Simulation summary

According to hybrid DFT (HSE06), Ba2OTe (P4/nmm, No. 129) has a theoretical E_g of 2.6 eV. As measured, Ba2OTe (P4/nmm) has an optical gap of 2.93 eV (for light polarised perpendicular to c, at an unstated temperature, by optical absorption, on a thin flake of a single crystal).
At the DFT-PBEsol level, wurtzite magnesium selenide (biaxially strained by +2.4% in the (10-10) plane) shows a theoretical E_g of 2.4 eV. In the lab, unstrained MgSe (zincblende, F-43m) shows a band gap of 4.0 eV.
According to hybrid DFT (HSE06), iron thiogallate (C2/m, No. 12) (remark: doubtful: a missing or small moment may come from starting with too little spin, or none) has a theoretical E_g of 2.3 eV.
According to DD-r2SCANH, Mg2H2O3 (P-3m1, No. 164) (under uniaxial strain of -3% in the [11-20] direction) has a theoretical E_g of 8.1 eV.
At the DFT-PBEsol level, Fr2CsAgF6 (Fm-3m) shows a theoretical E_g of 0.0 eV.
At the WC level, Pb6CdTe7 (I4/mmm, No. 139) shows a theoretical E_g of 0.5 eV.
At the rev-vdW-DF2 level, TiMoRuPt (Ama2, No. 40) shows a theoretical E_g of 0.0 eV.
At the DFT (r2SCAN) level, BaPt2Zn2 (I4/mmm) (+3.38% shear strain between [100] and [001]) shows a theoretical E_g of 0.0 eV.
At the DFT (LDA) level, Sc2NiBi (Amm2, No. 38) shows a theoretical E_g of 0.0 eV.
According to HISS, ordered CdS0.5Se0.5 (I4_1/amd, No. 141) (biaxially strained by +1.5% in the (001) plane) has a theoretical E_g of 0.9 eV.
At the hybrid DFT (HSE06) level, Pb4CdS3Se2 (I4mm, No. 107) (in the Pb4MgS3Se2 lattice) shows a theoretical E_g of 0.7 eV.
At the B1WC level, ordered Mg0.75Zn0.25S0.25Te0.75 (R3m, No. 160) shows a theoretical E_g of 2.3 eV.
According to hybrid DFT (HSE06), ordered CsYS1.5Te0.5 (P3m1, No. 156) has a theoretical E_g of 1.7 eV.
According to DFT (LDA), cubic cesium silver antimony chloride has a theoretical E_g of 1.1 eV.
At the LAK level, Sc4P3S (Pm-3m) shows a theoretical E_g of 0.0 eV.
According to HISS, Ni3In (P63/mmc) (-0.8% uniaxial strain along [1-100]) (remark: doubtful: the cell isn't fully relaxed) has a theoretical E_g of 0.0 eV. When unstrained Ni3In (P63/mmc) is measured, the band gap is 0 eV (a metal, no gap).
At the DFT-PBEsol level, Ba2LaTaO6 (R-3, No. 148) shows a theoretical E_g of 3.7 eV.
At the hybrid DFT (HSE06) level, Ta2AlC (Cm, No. 8) shows a theoretical E_g of 0.0 eV. Measurements on Ta2AlC (211 MAX phase, P63/mmc) find a band gap of 0 eV (a metal, no gap).
According to hybrid DFT (HSE06), In2GaAlO6 (P-6m2) has a theoretical E_g of 3.5 eV.
At the LAK level, titanium monoselenide (P-6m2, No. 187) shows a theoretical E_g of 0.0 eV.
According to hybrid DFT (HSE06), ordered AlAs0.25Sb0.75 (P-4m2, No. 115) (under uniaxial strain of +1% in the [100] direction) has a theoretical E_g of 1.5 eV.
According to PBE0-1/3+SOC, ScBi2O4Br (P4/mmm) has a theoretical E_g of 3.6 eV.
According to HISS, Hf2TaN (Cmmm) has a theoretical E_g of 0.0 eV.
According to vdW-DF2, CsGaSbH (P3m1, No. 156) (remark: doubtful: the gap is so narrow that the bands may be crossed or inverted) has a theoretical E_g of 0.0 eV.